Computed values

compound & symmetry & case & functional & result & experimental value \\
\hline
TiSnSe4 & P-3m1 & - & DFT-LDA & elastic constant C33 40.11 GPa; elastic constant C44 10.23 GPa; Poisson's ratio (Hill average) 0.269 & - \\
GaP & P63/mmc & - & rev-vdW-DF2 & elastic constant C33 16.04 GPa; elastic constant C44 2.54 GPa; Poisson's ratio (Hill average) 0.322 & GaP (F-43m): Poisson's ratio 0.31 (single crystal) \\
CSi7 & I-42m & - & GFN1-xTB (tight binding) & elastic constant C33 158.4 GPa; elastic constant C44 71.89 GPa; Poisson's ratio (Hill average) 0.278; Vickers hardness (empirical estimate) 8.523 GPa; longitudinal speed of sound in a polycrystal 8.909 km/s; transverse speed of sound in a polycrystal 4.941 km/s & - \\
TiSeS & P-3m1 & - & PBE+D3(BJ) & elastic constant C33 62.05 GPa; elastic constant C44 22.13 GPa; Poisson's ratio (Hill average) 0.201 & - \\
wurtzite CdSe & P63mc & - & r²SCAN & elastic constant C33 82.36 GPa; elastic constant C44 12.83 GPa; melting point 1387 K; Poisson's ratio (Hill average) 0.370; longitudinal speed of sound in a polycrystal 3.614 km/s; transverse speed of sound in a polycrystal 1.643 km/s & C33 81.7 GPa, C44 13.15 GPa (wurtzite, single crystal, 298 K, adiabatic), melting point 1512 K (maximum melting point, at 41 kPa), Poisson's ratio 0.37, longitudinal speed of sound 3.86 km/s (300 K), transverse speed of sound 1.54 km/s (single crystal, 300 K, piezoelectrically active shear mode) \\
MgHgI4 & P-4m2 & - & PBE+D3 & elastic constant C33 16.20 GPa; elastic constant C44 6.41 GPa; Poisson's ratio (Hill average) 0.340 & - \\
YAlO3 & R3m & - & GGA-PBEsol & elastic constant C33 300.5 GPa; elastic constant C44 113.6 GPa; Poisson's ratio (Hill average) 0.309; longitudinal speed of sound in a polycrystal 7.869 km/s; transverse speed of sound in a polycrystal 4.140 km/s; elastic Debye temperature 606.9 K & YAlO3 (Pnma): longitudinal speed of sound 8.127 km/s (isotropic value from measured K); YAlO3 (perovskite structure, Pnma): transverse speed of sound 4.57 km/s (polycrystal) \\
Sc2Te3 & R-3m & - & PBE+D3(BJ) & elastic constant C33 55.01 GPa; elastic constant C44 17.89 GPa; Poisson's ratio (Hill average) 0.231; longitudinal speed of sound in a polycrystal 3.414 km/s; transverse speed of sound in a polycrystal 2.019 km/s; elastic Debye temperature 218.2 K & - \\
In3AlO6 & R3 & - & GGA-PBE & elastic constant C33 229.2 GPa; elastic constant C44 65.64 GPa; Poisson's ratio (Hill average) 0.307; longitudinal speed of sound in a polycrystal 6.328 km/s; transverse speed of sound in a polycrystal 3.339 km/s; elastic Debye temperature 485.9 K & - \\
NaSnP & P63mc & - & GGA-PBE & elastic constant C33 38.58 GPa; elastic constant C44 10.26 GPa; Poisson's ratio (Hill average) 0.246; longitudinal speed of sound in a polycrystal 3.770 km/s; transverse speed of sound in a polycrystal 2.187 km/s; elastic Debye temperature 242.8 K & - \\
CuI2 & P42/nmc & - & r2SCAN+D3(BJ) & elastic constant C33 20.73 GPa; elastic constant C44 9.32 GPa; Poisson's ratio (Hill average) 0.339 & - \\
InBPSb & R3m & under 3 GPa pressure & r²SCAN & elastic constant C33 212.5 GPa; elastic constant C44 39.46 GPa; Poisson's ratio (Hill average) 0.264; longitudinal speed of sound in a polycrystal 5.375 km/s; transverse speed of sound in a polycrystal 3.045 km/s; elastic Debye temperature 364.6 K & - \\
HfNbN2 & P4/mmm & - & GGA-PBEsol & elastic constant C33 670.9 GPa; elastic constant C44 112.7 GPa; Poisson's ratio (Hill average) 0.277; longitudinal speed of sound in a polycrystal 6.807 km/s; transverse speed of sound in a polycrystal 3.780 km/s; elastic Debye temperature 564.8 K & - \\
Mg2AsBr & R3m & - & PBE+D3(BJ) & elastic constant C33 32.65 GPa; elastic constant C44 8.45 GPa; Poisson's ratio (Hill average) 0.343; longitudinal speed of sound in a polycrystal 3.796 km/s; transverse speed of sound in a polycrystal 1.854 km/s; elastic Debye temperature 204.4 K & - \\
BaSr2O3 & P-3m1 & - & RPBE & elastic constant C33 139.7 GPa; elastic constant C44 46.74 GPa; Poisson's ratio (Hill average) 0.231; longitudinal speed of sound in a polycrystal 5.144 km/s; transverse speed of sound in a polycrystal 3.043 km/s; elastic Debye temperature 372.1 K & - \\
KSr2AsCl2 & P-6m2 & - & GGA-PBEsol & elastic constant C33 54.10 GPa; elastic constant C44 9.64 GPa; Poisson's ratio (Hill average) 0.287; longitudinal speed of sound in a polycrystal 3.700 km/s; transverse speed of sound in a polycrystal 2.023 km/s; elastic Debye temperature 214.2 K & - \\